Simulation summary

formula, space group, case, method, remark, result, expt.
MnNiP2, P-3m1, -, PET-OMat-S (machine-learned potential), -, lowest optical phonon at the zone centre (negative if imaginary) 154.6 cm⁻¹, -
HfSnO4, Cmmm, "-2.25% (001) biaxial strain, out-of-plane dimension fixed", PET-OMat-S (machine-learned potential), -, "energy relative to the unstrained cell 17.26 meV/atom; mean in-plane stress, positive in tension -10.24 GPa", -
Sc2AlN3, P-3m1, uniaxial strain ε = +1% along [11-20], HSE, -, theoretical smallest direct gap 2.467 eV, -
Al3GaO6, Cm, "-4.5% (010) biaxial strain, out-of-plane dimension fixed", PET-MAD-S 1.6 (machine-learned potential), -, "energy relative to the unstrained cell 63.74 meV/atom; mean in-plane stress, positive in tension -25.71 GPa", -
Pd3Ni3Sn2, Pmm2, -, GGA-PBEsol, -, formation energy -0.32 eV per atom, -
beta-Ti, -, -, GFN1-xTB (tight binding), -, energy relative to the hcp structure 132.4 meV/atom, -
BiSb3SeTe5, Cm, -3% biaxial strain in the (001) plane, r²SCAN+D3(BJ), -, "energy relative to the unstrained cell 15.21 meV/atom; mean in-plane stress, positive in tension -2.591 GPa", -
antifluorite K2S, -, -, LDA, -, density 1.962 g/cm³; mean distance to the nearest neighbour 3.118 Å; lattice constant a 7.200 Å; mean distance from the K site to its 4 nearest neighbours 3.118 Å, "density = 1.8 g/cm³ (fluorite, X-ray), a = 7.406 Å (cubic)"
CaH2O2, P-3m1, -, LDA, -, elastic constant C13 20.90 GPa; elastic constant C33 70.99 GPa; elastic constant C44 14.27 GPa; Poisson's ratio (Hill average) 0.284, "C13 = 8.4 GPa (portlandite, single crystal, Brillouin spectroscopy), C33 = 33.6 GPa (portlandite, single crystal, Brillouin spectroscopy), C44 = 12 GPa (single crystal, Brillouin scattering), Poisson's ratio = 0.23 (single crystal, Brillouin scattering)"
K3Au3Sb2, R-3m, -, GGA-PBE, -, formation energy -0.47 eV per atom, -
K2MgSnO4, F-43m, -, GGA-PBE, doubtful, hole mass (harmonic mean over directions) 2.586 m_e, -
HfWO5, C2/m, "ordered, space group Cm, 86% unlike pairs", GGA-PBE, doubtful, hole mass (harmonic mean over directions) 2.146 m_e, -